## Sm3Co2Ge3 (space group Cmcm)
r²SCAN results
density: 8.12 g/cm³
energy relative to competing phases: 45 meV/atom
density of states at the Fermi level: 0.33 per eV per atom

## MgFePt6 (space group P4/mmm)
r²SCAN results
average volume per atom: 14.9 Å³ per atom

## CaMn3Ti4O12 (space group Im-3), (211) surface
r²SCAN results
surface energy: 1.23 J/m2

## AlSi6As (space group R3m)
HSE06 results
calculated minimum direct band gap: 0.40 eV

## Cu2InAlSe3S (space group P1), (1-10) surface
r²SCAN results
surface energy: 0.46 J/m2

## LaCo9Si4 (space group I4/mcm)
r²SCAN results
density: 7.49 g/cm³
energy relative to competing phases: -15 meV/atom
atomization energy per atom: 5.04 eV per atom
density of states at the Fermi level: 0.39 per eV per atom

## InAl3Sb4 (space group P-43m)
r²SCAN+rVV10 results
average volume per atom: 30.4 Å³ per atom

## InSbTe3 (space group R3m)
the RPA on formation and cohesion (on r²SCAN's orbitals) results
E_coh (RPA): 2.60 eV per atom
energy of formation from the elements within the RPA: -0.227 eV per atom

## MgBeTe2 (space group I-42d)
diffusion Monte Carlo on cohesion (with LDA's fixed nodes, against r²SCAN+rVV10) results
ΔE_coh (DMC − DFT): -0.18 eV per atom

## marcasite-type nickel diantimonide
r²SCAN results
average volume per atom: 21.1 Å³ per atom
experimental value: volume = 20.95 Å³/atom (diffraction)

## BaAg2O2 (space group P-3m1)
HSE06 results
calculated VBM–CBM gap: 1.19 eV

## FeCoBe2 (space group P4/mmm)
r²SCAN results
highest magnetic moment on any atom: 2.53 Bohr magnetons
μ_0M_s: 0.00 T
Fermi-level spin polarization magnitude: 0.00 %
energy change from FM to the most stable non-FM ordering: -9 meV per magnetic atom

## Ca4Hf4O11 (space group Pm)
r²SCAN results
bulk elastic modulus: 148 GPa

## Ti2Mn3Si (space group P63/mmc), (21-30) face
r²SCAN results
E_vac − E_F: 3.77 eV

## TaOs3 (space group P63/mmc)
the RPA on the bulk modulus (on r²SCAN's orbitals) results
RPA bulk modulus: 354 GPa

## Sr8Y4CuW3O24 (space group P-1)
HSE06 results
E_form: -2.86 eV per atom

## Au2I3Cl (space group P-1), (1-10) surface
r²SCAN+rVV10 results
remark: perhaps lowered by a distortion
surface energy: 0.23 J/m2

## Ba3Fe2O6 (space group I4/mmm)
r²SCAN+U results
density: 5.98 g/cm³
energy relative to competing phases: -14 meV/atom

## InSiS3 (space group P-31m)
HSE06 results
E_form: -0.67 eV per atom

## niccolite (nickel arsenide), (10-11) face, non-spin-polarized
r²SCAN results
E_vac − E_F: 4.92 eV

## ScVO3 (space group Ibca)
r²SCAN+U+rVV10 results
density: 4.32 g/cm³
energy relative to competing phases: 13 meV/atom

## NbZn2Al (space group P4/mmm)
r²SCAN results
average volume per atom: 15.0 Å³ per atom

## PbZrO4 (space group P2/c)
HSEsol results
average volume per atom: 12.7 Å³ per atom

## Ra2GaSbS5 (space group Pnma), (0 1 1) face
r²SCAN+rVV10 results
surface energy: 0.36 J/m2